DFT results

r2SCAN+D4 gives AlGeTe3 [R-3] a bulk modulus K of 27 GPa.
r²SCAN gives BaSn5 [P6/mmm] a bulk modulus K of 39 GPa.
In the lab, MnFe2O4 (Fd-3m) shows a bulk modulus of 185 GPa (spinel). r2SCAN+U gives jacobsite (MnFe2O4) a bulk modulus K of 172 GPa.
r²SCAN predicts that CaTaO2N [Pmc21] has a bulk modulus K of 170 GPa.
r2SCAN+U predicts that BiMnGaO5 [Pbam] has a bulk modulus K of 175 GPa.
r²SCAN predicts that Li2Sn2Se3 [C2/m] has a bulk modulus K of 23 GPa.
r2SCAN+rVV10 predicts that ScInS3 [R-3] has a bulk modulus K of 88 GPa.
r²SCAN gives HfZr2Bi3 [Cmcm] a bulk modulus K of 91 GPa.
r²SCAN gives Ti2TcNi [Fm-3m] a bulk modulus K of 189 GPa.
r2SCAN+rVV10 gives RbAsF6 [R-3] a bulk modulus K of 23 GPa.
r²SCAN predicts that Sc2Co2Ni15 [P63/mmc] has a bulk modulus K of 187 GPa.
r²SCAN gives orthorhombic Ba2TmCu3O7 a bulk modulus K of 127 GPa.
r2SCAN+rVV10 gives C4H7AsO2S2 [Fdd2] a bulk modulus K of 16 GPa.
r²SCAN predicts that Ca3Cu4Zn4 [Immm] has a bulk modulus K of 63 GPa.
r2SCAN+rVV10 predicts that NaIn5S8 [F-43m] has a bulk modulus K of 67 GPa.
r²SCAN gives Li7NbO6 [R3] a bulk modulus K of 102 GPa.
r²SCAN predicts that Ba2TiS4 [Pnma] has a bulk modulus K of 35 GPa.
r²SCAN predicts that MoBe [Cmcm] has a bulk modulus K of 223 GPa.
r2SCAN+rVV10 predicts that Bi2Sn2S5 [P-3m1] has a bulk modulus K of 41 GPa.
Experiment gives NbAs (I41md) a bulk modulus of 180 GPa (tetragonal, high-pressure XRD). r²SCAN gives NbAs [I41md] a bulk modulus K of 172 GPa.
r²SCAN predicts that Li6Cd3In [P21/m] has a bulk modulus K of 31 GPa.
r²SCAN gives Cs2TeO3 [P321] a bulk modulus K of 21 GPa.
r²SCAN predicts that ThScSn [P63/mmc] has a bulk modulus K of 78 GPa.
r²SCAN predicts that Ca2LaCu6 [Imma] has a bulk modulus K of 64 GPa.